NbTaSiTe₄ (P2₁/c, #14) by r2SCAN+rVV10 => calculated E_gap 0.2 eV
GaAl7N8 (Cm) by hybrid DFT (HSE06) => calculated E_gap 5.2 eV
Ag₃Ge₅P₆ (I4̄3m, #217) by r2SCAN+rVV10 => calculated E_gap 0.7 eV; vs expt.: band gap 0.76 eV (single crystal, p-type)
Ga₂ZnGeN₄ (Pc, #7) by DD-r2SCANH with spin-orbit coupling => calculated E_gap 3.5 eV; vs expt.: Ga2ZnGeN4 (alloy, P63mc): band gap 3.02 eV
PtI₂ (R3̄, #148) by HSE06+D3 => calculated E_gap 1.7 eV
MgRb₂GeTe₄ (C2/c, #15) by hybrid DFT (HSE06) => calculated E_gap 1.3 eV
Tl2Ge2Te3 (C2/c) by r2SCAN+rVV10 => calculated E_gap 0.6 eV
Be₃ZnSe₄ (Pmn2₁, #31) by DD-RSH-CAM with spin-orbit coupling => calculated E_gap 4.2 eV
ordered In₂Ga₂Ge₀.₅Si₀.₅Te₄ (P4̄, #81) by r2SCAN+rVV10 => calculated E_gap 1.3 eV
Ga₂InFe (P2₁/c, #14) by r2SCAN+rVV10 => calculated E_gap 0.5 eV
wurtzite GaAs (P63mc) by hybrid DFT (HSE06) => calculated E_gap 1.4 eV; vs expt.: GaAs (cubic, F-43m): band gap 1.4 eV (298 K)
AlMnCaF₇ (P2/m, #10) by DFT-PBEsol => calculated E_gap 2.6 eV
CaLi₂N (P3m1, #156) by DFT (r2SCAN) => calculated E_gap 0.0 eV
CrTl₂LiF₆ (Fm3̄m, #225) by hybrid DFT (HSE06) => calculated E_gap 4.6 eV
In2TiSe5 (P-1) by an optimally tuned hybrid with spin-orbit coupling => calculated E_gap 1.0 eV
Co4Al2O9 (P-3c1) by GW (G₀W₀@r2SCAN) => calculated E_gap 2.4 eV
Mo₂NbHg₂KTe₂Se₄ (Amm2, #38) by hybrid DFT (HSE06) => calculated E_gap 1.0 eV
alpha-V₂O₅ (Pmmn, #59) by DD-r2SCANH => calculated E_gap 3.7 eV; vs expt.: optical gap 2.11 eV (orthorhombic Pmmn, powder, 300 K, UV-vis diffuse reflectance)
Fe₂BiGdO₆ (Pmn2₁, #31) by TASK => calculated E_gap 2.3 eV; vs expt.: Fe2BiGdO6 (alloy, Pnma): band gap 1.8 eV (UV-vis absorption)
ilmenite-type TiZnO₃ by r2SCANh => calculated E_gap 4.5 eV; vs expt.: band gap 3.06 eV
CsAlTe2 (C2/c) by hybrid DFT (HSE06) => calculated E_gap 2.9 eV
Ta₂Sn₂Pb₄O₁₃ (C222₁, #20) by hybrid DFT (HSE06) => calculated E_gap 2.6 eV
SnZnCu₂Se₂S₂ (Fmm2, #42) by hybrid DFT (HSE06) => calculated E_gap 0.9 eV
GaSO₃Cl₂F (P1̄, #2) by hybrid DFT (HSE06) => calculated E_gap 5.8 eV
SrAlGeO₆B (R3̄, #148) by hybrid DFT (HSE06) => calculated E_gap 5.7 eV
ordered CuMg₂.₅Cd₁.₅I₉ (P321, #150) by hybrid DFT (HSE06) => calculated E_gap 3.3 eV
ordered Hf₀.₂₅Zr₀.₇₅O₂ (P1, #1) by DD-RSH-CAM with spin-orbit coupling => calculated E_gap 6.5 eV
Ni₇Sr₈H₂₄ (I4/mmm, #139) by DFT (r2SCAN) => calculated E_gap 0.0 eV
TbOCl (P4/nmm, #129) by hybrid DFT (HSE06) (remark: 4f levels left out) => calculated E_gap 6.4 eV
Be₁₁Zn₂S₁₂ (C2/c, #15) by DFT (r2SCAN) => calculated E_gap 0.9 eV
SnGa₄O₈ (C2/m, #12) by DD-r2SCANH with spin-orbit coupling => calculated E_gap 5.5 eV
HgAsP (Pna2₁, #33) by r2SCANh => calculated E_gap 1.5 eV